Simulation summary

[revPBE+D3] Li2MoO6Te (space group P21/c, #14): mean atomic volume = 12.0 Å³ per atom; vs experimental value: volume = 12.17 Å³/atom (293 K, diffraction)
[G0W0@PBE] K3CdB5O10 (space group P21/c), on the r2SCAN structure: calculated band gap = 6.81 eV